- AuCuRb$_{2}$O$_{4}$ (Amm2): SevenNet-l3i5 (machine-learned potential) volume 22 Å³ per atom
- In$_{6}$CdZn$_{2}$Y$_{3}$ (C2/m): r²SCAN volume 23 Å³ per atom
- ZnCuNiMg (F-43m), at a pressure of 5 GPa: r²SCAN volume 12 Å³ per atom
- AlSb (F-43m): AM05 volume 30 Å³ per atom; vs lab value: volume = 28.86 Å³/atom (diffraction)
- Ti2Nb2Ru (R-3m): WC volume 16 Å³ per atom
- NaGaO$_{2}$ (sodium metagallate) (I-42d): OFR2 volume 13 Å³ per atom; vs lab value: NaGaO2 (Pna21): volume = 13.12 Å³/atom (diffraction)
- IrAuTe$_{2}$ (R-3m): GGA-PBEsol volume 27 Å³ per atom
- ZnAg$_{2}$Sr (R-3m): N12 volume 24 Å³ per atom
- NbHfN$_{2}$ (Pmm2): r2SCAN+SOC volume 11 Å³ per atom
- PdPtLa$_{2}$P$_{2}$ (P-6m2), ε$_{biax}$ = +2% in the (0001) plane: GGA-PBEsol volume 21 Å³ per atom
- CdPt$_{4}$Ba (F-43m), ε$_{biax}$ = +2% in the (001) plane: HSE volume 20 Å³ per atom
- V$_{2}$ScLuO$_{8}$ (I-4): GGA-PBEsol volume 11 Å³ per atom
- Ga3AlN3As (Pm), -1.2% biaxial strain in the (001) plane: r²SCAN volume 13 Å³ per atom
- AgBaAsO$_{4}$ (Cmcm): GGA-PBEsol volume 17 Å³ per atom
- Rh$_{6}$W$_{2}$MoMg$_{3}$ (Cmmm): SevenNet-l3i5 (machine-learned potential) (remark: doubtful: it relaxed to a cell whose proportions differ from the given one's by over 8%) volume 15 Å³ per atom
- antiperovskite SnMn$_{3}$N (Pm-3m): HSE (remark: doubtful) volume 16 Å³ per atom
- Al$_{2}$Ru (Fddd), ε$_{biax}$ = -2% in the (001) plane: N12-SX volume 13 Å³ per atom
- cubic Cs2TiI6 (Fm-3m): PET-OMAD-S (machine-learned potential) volume 40 Å³ per atom
- GaIn$_{2}$NSb$_{2}$ (P3m1): PBE0-1/3+SOC volume 25 Å³ per atom
- Ag7Sn (Fm-3m), +1.5% biaxial strain in the (111) plane: DFT-LDA volume 17 Å³ per atom
- Hf2TiPt9 (P-3m1), -2.25% biaxial strain in the (0001) plane: HISS volume 15 Å³ per atom
- PtS (platinous sulfide) (P4$_{2}$/m), ε$_{biax}$ = +0.75% in the (001) plane: GFN1-xTB (tight binding) volume 18 Å³ per atom; vs lab value: unstrained PtS (P42/mmc): volume = 18.36 Å³/atom (diffraction)
- Ti$_{2}$Pt$_{2}$GeSn (R3m): r²SCAN volume 19 Å³ per atom
- Al$_{5}$Ga$_{2}$P$_{4}$Sb$_{3}$ (R3m), ε$_{biax}$ = +1.5% in the (11-20) plane: GGA-PBEsol volume 24 Å³ per atom